1. potassium gold antimonide (K₃Au₃Sb₂) in R3̄m, rhombohedral: r2SCAN+rVV10 volume 29.5 Å³ per atom; vs experiment: volume = 29.83 Å³/atom (diffraction)
2. nickel manganese telluride (Ni₂MnTe₃) in P2₁/m, monoclinic: r2SCAN shear modulus 12 GPa, Young's modulus 30 GPa
3. potassium chromium sulfide (KCr₃S₅) in C2/m, monoclinic: r2SCAN density 3.42 g/cm³, energy above competing phases -2 meV/atom, cohesive energy 4.08 eV/atom
4. lutetium vanadium oxide (Lu₂V₂O₇) in C2/m, monoclinic: HSE06 calculated band gap 1.18 eV
5. In12Al4O24F in R-3, no spin: r2SCAN+rVV10 density 6.59 g/cm³, cohesive energy 5.01 eV/atom, states at Fermi level 0.457 per eV per atom
6. La5AgTe4 in Immm: r2SCAN density 6.46 g/cm³, energy above competing phases 28 meV/atom, cohesive energy 4.65 eV/atom, states at Fermi level 0.66 per eV per atom
7. gallium aluminum nitride (GaAl₂N₃) in Cm, monoclinic, carriers: holes: HSE06 with spin-orbit coupling where it matters, at 300 K density-of-states mass of the holes in HSE06 2.55 mₑ
8. LiCu6Al3 in P21/m, (100) surface: the study of adsorption in BEEF-vdW (on RPBE's structures) spread of the adsorption energy of S over BEEF-vdW's ensemble 0.20 eV